Simulation summary

r²SCAN gives BaGe₃O₉Zr (P6̄c2) a volumetric mass density of 4.47 g/cc, an energy relative to competing phases of 12 meV per atom and a cohesive energy of 5.69 eV per atom.

r²SCAN predicts that LaMgO₆SbSr (P2₁) has a formation energy of -2.87 eV per atom.

rev-vdW-DF2 predicts that IIrNd (R3̄m) has a formation energy of -1.07 eV per atom.

GGA-PBEsol gives Nb₃V (Cmcm) a calculated bandgap of 0.00 eV.

r2SCAN+rVV10 predicts that Ga3AsTeSe2 (Cm) has a calculated bandgap of 0.00 eV.

r2SCAN+rVV10 predicts that grumiplucite (Bi₂HgS₄) has a calculated bandgap of 1.29 eV. Measurements on it find a band gap of 1.41 eV (powder, diffuse reflectance).

r²SCAN predicts that the (021) surface plane of CaO₄₈Sr₇Ta₁₆ (Cm) has a surface energy γ of 1.28 J/m².

HSE gives fergusonite praseodymium niobate (remark: 4f levels left out) a calculated bandgap of 5.25 eV.

HSE06, as a correction to r2SCAN+rVV10 predicts that the (010) surface of wolframite-type ScNbO4 (P2/c) has an ionization energy I from DFT-HSE06 of 8.09 eV and an EA (HSE06, most stable surface) of 2.95 eV.

r2SCAN+rVV10 predicts that Cl₄MgRb₂ (I4/mmm) has a magnetization M of 0.00 μB per atom.

HSE gives perovskite O₃RuY a formation energy of -2.36 eV per atom.

r2SCAN+D3 gives CaSb2F12 (P-1) a calculated smallest direct bandgap minus fundamental bandgap of an isolated layer of 0.02 eV, an isolated-layer ionization energy IE (work function if metallic) of 11.32 eV, a vacuum level difference across the freestanding monolayer of 0.00 eV, a calculated bulk-to-monolayer band-gap widening of 0.27 eV and a 2D magnetization M_2D of a freestanding layer of 0 μB per nm².

r²SCAN predicts that BCuMg₂S₄ (I4̄) has a formation energy of -0.99 eV per atom.

r²SCAN gives Ag₂MgZn (Fm3̄m) a volumetric mass density of 7.67 g/cc, an energy relative to competing phases of 1 meV per atom, a cohesive energy of 2.36 eV per atom and a DOS(E_F) of 0.25 per eV per atom.

HSE06+D3 predicts that tetragonal Cu₃S₄Sn has an average volume per atom of 18.6 Å³/atom.

r2SCAN+U gives BiCo₈F₄O₁₆P₃ (P1) a G-modulus of 36 GPa and a Young's modulus E of 99 GPa.